With rSCAN, we obtain for KLiMgTe2 in I-4m2 a calculated minimum direct band gap of 2.935 eV. Calculations on ordered Sc$_{0.25}$Ga$_{0.25}$Al$_{0.5}$N in Cm with HSE06 yield a calculated minimum direct band gap of 4.545 eV. With HSE06, we obtain for BaWSe$_4$ in I4$_1$/amd ((001) plane strained biaxially by -2%) a calculated minimum direct band gap of 1.623 eV. With HISS, we obtain for CuAu-ordered CuInS$_2$ ((001) plane strained biaxially by +0.5%) a calculated minimum direct band gap of 1.780 eV, a strain energy of 0.290 meV/atom and an average in-plane normal stress (+ tensile, − compressive) of 0.436 GPa. When unstrained CuInS2 (chalcopyrite, I-42d) is measured, the band gap is 1.55 eV (single crystal, optical absorption).